Simulation summary

crystal & space group & system & functional & remark & mean atomic volume [Å3/atom] & experiment \\
\hline
trigonal intermetallic Ir$_2$Ni & P$\bar{3}$m1, No. 164 & -0.75% (11$\bar{2}$0) biaxial strain & HSE12s & - & 12.8 & - \\
triclinic C$_4$H$_{20}$B$_4$Cl$_2$N$_2$O$_6$ & P$\bar{1}$, No. 2 & 1 GPa & rVV10 & - & 8.7 & - \\
hexagonal intermetallic ScV$_2$ & P6/mmm, No. 191 & - & r2SCAN & - & 16.4 & - \\
hexagonal Fe$_5$Si (iron silicide) & P$\bar{6}$2m, No. 189 & -0.5% (0001) biaxial strain & OFR2 & - & 10.2 & - \\
Ruddlesden–Popper Sr$_3$V$_2$O$_7$ & I4/mmm, No. 139 & 4.5 GPa & CHGNet 0.3.0 (machine-learned potential) & - & 12.5 & - \\
rhombohedral Ag$_2$TiBr$_6$ (silver titanium bromide) & R$\bar{3}$, No. 148 & - & r2SCAN+rVV10 & - & 26.7 & - \\
monoclinic intermetallic MnFe$_4$Ni$_3$ & C2, No. 5 & - & PBEsol & doubtful & 10.7 & - \\
CdHg3Te4 & I-42m & -1% biaxial strain in the (100) plane & r2SCAN & - & 35.2 & - \\
monoclinic intermetallic Fe$_2$Pd$_2$Ni$_3$ & C2/m, No. 12 & +1.6% (001) biaxial strain & PBEsol & - & 12.2 & - \\
C6H10BrNPbS2 & P-1 & - & rVV10 & - & 11.9 & - \\
cubic intermetallic ScPd$_2$ & Fd$\bar{3}$m, No. 227 & - & PBEsol & doubtful: two programs disagree under PBEsol & 16.8 & - \\
Zr4RhMn & I422 & - & N12 & - & 19.1 & - \\
trigonal Cs$_2$YScSe$_4$ (cesium yttrium scandium selenide) & P$\bar{3}$m1, No. 164 & +1.2% (11$\bar{2}$0) biaxial strain & PBEsol & - & 30.1 & - \\
cubic intermetallic HgSnBi$_2$ & Fm$\bar{3}$m, No. 225 & - & PBEsol & - & 27.7 & - \\
rhombohedral Zr$_{12}$AlGaO$_2$ (zirconium aluminum gallium oxide) & R$\bar{3}$, No. 148 & - & SevenNet-l3i5 (machine-learned potential) & - & 20.1 & - \\
chalcostibite CuSbS2 & Pnma & - & HSE06+D3 & - & 20.4 & volume 20.69 Å³/atom (diffraction) \\
orthorhombic Mg$_2$Pb$_3$Se$_3$S$_2$ & Imm2, No. 44 & uniaxial [100] strain of +0.75% & r2SCAN & - & 25.1 & - \\
CuIn5 & P4/mmm & -3% biaxial strain in the (100) plane & r2SCAN+D3(BJ)-ATM & - & 22.2 & - \\
Sr2CaBi2 & Cmc21 & - & r2SCAN & doubtful: it relaxed to a cell whose proportions differ from the given one's by over 8% & 39.5 & - \\
orthorhombic Cd$_2$Pb$_2$S$_2$SeTe & Amm2, No. 38 & - & PET-OMat-S (machine-learned potential) & - & 32.5 & - \\
monoclinic Na$_2$BaSrB$_2$O$_6$ & Cm, No. 8 & +2% (100) biaxial strain & PBEsol & - & 13.1 & - \\
rhombohedral GeSi$_7$ & R$\bar{3}$m, No. 166 & +1.6% (0001) biaxial strain & vdW-DF3-opt2 & - & 22.8 & - \\
trigonal In$_5$Ga$_3$Se$_7$S & P3m1, No. 156 & +1.6% (0001) biaxial strain & MACE-MPA-0+D3(BJ) (machine-learned potential) & - & 28.5 & - \\
beta-mercury sulfide & F$\bar{4}$3m, No. 216 & - & LDA & - & 24.5 & volume 25.05 Å³/atom (diffraction) \\
In2Ga2PSb3 & P-4m2 & - & PBEsol & - & 29.2 & - \\
orthorhombic copper(I) dicyanamide & Pnma, No. 62 & - & HSE06 & doubtful: it relaxed to a cell whose proportions differ from the given one's by over 8% & 17.5 & - \\
Nd2InNO3 & I4mm & - & MACE-MPA-0 (machine-learned potential) & - & 15.5 & - \\
orthorhombic Zr$_6$AlCrO$_2$ (zirconium aluminum chromium oxide) & Amm2, No. 38 & 4 GPa & PET-MAD-S 1.6 (machine-learned potential) & - & 16.4 & - \\
tetragonal Y$_4$TiSb$_5$ (yttrium titanium antimonide) & I4/m, No. 87 & - & PBEsol & - & 27.0 & - \\
CrNi3 & P63/mmc & - & MACE-MPA-0 (machine-learned potential) & not the ground state & 11.2 & - \\
tetragonal intermetallic LaAu$_4$In$_2$ & I4/mmm, No. 139 & - & PET-MAD-S 1.6 (machine-learned potential) & - & 21.2 & - \\
monoclinic ZrW$_2$MoSe$_3$S$_5$ & Pm, No. 6 & - & GFN1-xTB (tight binding) & doubtful: it relaxed to a cell whose proportions differ from the given one's by over 8% & 18.9 & - \\